Computed values

In experiments on unstrained TiNiSi (Pnma), the volume is 13.19 Å³/atom (diffraction). We ran PET-MAD-S 1.6 (machine-learned potential) on E-phase TiNiSi (biaxially strained by +1.5% in the (100) plane) and found that its average volume per atom is 13.3 A^3/atom.

We ran PET-MAD-S 1.6 (machine-learned potential) on WGe2 (tungsten digermanide) (I4/mmm, no. 139) (at p = 3 GPa) (remark: without LO-TO splitting) and found that its maximum zone-center phonon frequency (no LO-TO splitting) is 272 cm-1.

We ran HSE06 on HfGe2SiO8 (P3m1, no. 156) and found that its computed lowest direct bandgap is 5.119 eV.

We ran PBE on ordered RuGe0.5Si0.5 (P21, no. 4) (-1.5% [010] uniaxial strain) (remark: without LO-TO splitting) and found that its maximum zone-center phonon frequency (no LO-TO splitting) is 415 cm-1.

When GaAlO3 (R3c, no. 161) is calculated with PBEsol, the relative energy vs. the R3 polymorph is -5.08 meV/atom.

We ran PET-MAD-S 1.6 (machine-learned potential) on SrLaAuSi3 (Amm2, no. 38) and found that its arithmetic mean of the Voigt and Reuss shear moduli is 38.35 GPa, its Hill-averaged Young's modulus is 97.31 GPa, its νH is 0.269, its polycrystalline longitudinal sound velocity is 4.453 km/s, its transverse elastic wave velocity in the polycrystal is 2.505 km/s and its Debye temperature derived from elastic moduli is 291.8 K.

We ran PBE on CdZrTa2O8 (Cm, no. 8) and found that its a-axis length is 15.82 Å, its length of lattice vector b is 3.776 Å, its unit-cell edge length c is 5.411 Å, its density ρ is 7.127 g/cm^3, its nearest-neighbor distance averaged over all atoms is 1.975 Å and its β (conventional cell) is 91.45 degrees.

We ran PBE on CdMnSe2 (R-3m) (+0.75% uniaxial strain along [0001]) and found that its DOS near EF (about ±0.4 eV) is 0.152 states/eV per atom, its highest spin moment of any atom is 4.254 μB, its strain energy Es is 0.318 meV/atom and its longitudinal stress in uniaxial tension (+) or compression (−) is 0.559 GPa.

When HfZrTi2O8 (Pm, no. 6) (-0.75% [010] uniaxial strain) is calculated with HSE06+D3(BJ), the computed band-gap energy is 4.49 eV.

When Sc4In3N7 (R-3m) is calculated with PBE, the a-axis length is 3.259 Å, the unit-cell edge length c is 55.30 Å, the density ρ is 6.094 g/cm^3, the nearest-neighbor distance averaged over all atoms is 2.281 Å, the shortest In–neighbor distance in the first coordination shell is 2.330 Å and the d_max from In to its first coordination shell is 2.336 Å.

In experiments on unstrained KTaO3 (Pm-3m), the volume is 12.69 Å³/atom (298 K, diffraction). We ran vdW-DF-cx on cubic KTO (biaxially strained by +2% in the (001) plane) and found that its average volume per atom is 13.1 A^3/atom.

When ScGaO3 (Cm) (-1.6% biaxial strain in the (010) plane) is calculated with r2SCAN, the strain energy Es is 6.313 meV/atom and the mean in-plane stress (negative in compression) is -5.694 GPa.